According to PET-OMat-S (machine-learned potential), Pb₃GeO₈ (R3̄, #148) has an average volume per atom of 12 A^3/atom.
At the DFT-HSE06 level, CsKPdICl₃ (Pm, #6) shows a calculated band gap of 2.4 eV.
According to PET-OMat-S (machine-learned potential), NbNi₃ (Pmmn, #59) (ε_biax = +1.6% in the (010) plane, all other strains zero) (remark: without LO-TO splitting) has a maximum zone-center phonon frequency (no LO-TO splitting) of 242 cm-1.
According to DFT-HSE06, Ga₆P₂As₃Sb (P4̄m2, #115) (+1% (001) biaxial strain) (remark: without LO-TO splitting) has a maximum zone-center phonon frequency (no LO-TO splitting) of 358 cm-1.
At the DFT-HSE06 level, KMg₄As₃ (R3̄m, #166) shows a calculated minimum direct band gap of 1.517 eV.
According to DFT-HSE06, ZrVRu₂ (P4/mmm, #123) has an E_f of -0.5 eV per atom.
According to DFT-PBEsol, Mg₃HgS₂Se₂ (R3m, #160) has an E_f of -1.0 eV per atom.
According to DFT-r2SCAN, Al₂B₆N₅P₃ (P3m1, #156) (-1.5% (0001) biaxial strain) has an E_strain of 7.674 meV/atom and a ⟨σ_∥⟩ (tension positive) of -8.675 GPa.
According to DFT-HSE06, RbK2TeH (P4/mmm) has a calculated band gap of 3.5 eV.
At the SevenNet-l3i5 (machine-learned potential) level, MnCo₄Cd₂In (Pmmm, #47) (same cell size and shape as MnCo₄Al₂In) shows a lowest zone-center optical phonon frequency (negative if imaginary) of 62.58 cm-1.
At the DFT-r2SCAN level, cadmium metaarsenate (P3̄1m, #162) shows a C33 of 177.3 GPa, a C44 of 46.13 GPa, an isotropic Poisson ratio (VRH) of 0.301, an aggregate compressional wave velocity V_P of 6.463 km/s, a polycrystalline shear wave velocity of 3.446 km/s and a Debye temperature (elastic) of 513.4 K.
At the DFT-r2SCAN level, gamma-silicon nitride (uniaxial strain ε = +3% along [111]) shows an a of 7.798 angstrom, a ρ of 3.933 g/cc, a nearest-neighbor distance averaged over all atoms of 1.816 angstrom, a min. N–1NN distance of 1.778 angstrom, a distance from nitrogen to the furthest atom in its first coordination sphere of 1.894 angstrom and an average lateral strain of -0.232 %. In experiments on unstrained Si3N4 (cubic spinel (c-Si3N4), Fd-3m), a = 7.732 Å (0 K, synchrotron x-ray powder diffraction). In experiments on unstrained Si3N4 (γ, Fd-3m), the density is 4 g/cm³.
At the MACE-MPA-0+D3(BJ) (machine-learned potential) level, Ba₃P₂O₂Te₆ (P3̄m1, #164) shows a lowest zone-center optical phonon frequency (negative if imaginary) of -33.92 cm-1.
At the EAM (force field) level, Ti5Ta (P-62m) (remark: doubtful: the cell is unstable against strain in DFT) shows a bulk modulus B_0 of 110 GPa.
According to HSE06+BSE, InAl2N3 (I-4m2) (-1.5% uniaxial strain along [110]) has a refractive index at 589 nm including excitonic effects of 2.479.
According to SCAN0, copper(I) iodide (C2/m, #12) has a calculated minimum direct band gap of 4.043 eV. Experimentally, CuI (F-43m) has a band gap of 2.95 eV (298 K).
At the DFT-HSE06 level, Mo₂CuAl (P4/mmm, #123) (same cell size and shape as Ti₂CuAl) shows a calculated band gap of 0.0 eV.
At the DFT-HSE06 level, iron trigallide (P4₂/mnm, #136) shows a calculated band gap of 0.9 eV.
According to DFT-r2SCAN, PdNiSi₄ (R3̄m, #166) has an E_f of -0.2 eV per atom.
According to WC, Ag₃Si (Cmmm, #65) has a calculated band gap of 0.0 eV.
According to SevenNet-0 (machine-learned potential), Rb₄CdP₂ (R3̄m, #166) (remark: without LO-TO splitting) has a maximum zone-center phonon frequency (no LO-TO splitting) of 330 cm-1.
At the DFT-HSE06 level, Ta₃MoSi₂ (Cmmm, #65) shows a lowest zone-center optical phonon frequency (negative if imaginary) of 98.31 cm-1.
According to PET-OMAD-S (machine-learned potential), CdPb₄SSe₄ (I4̄m2, #119) (same cell size and shape as CdHg₄SSe₄) (remark: without LO-TO splitting) has a maximum zone-center phonon frequency (no LO-TO splitting) of 286 cm-1.
At the MACE-MPA-0 (machine-learned potential) level, Pd₈Au₂AlIn (P1̄, #2) shows a bulk modulus B_0 of 144 GPa.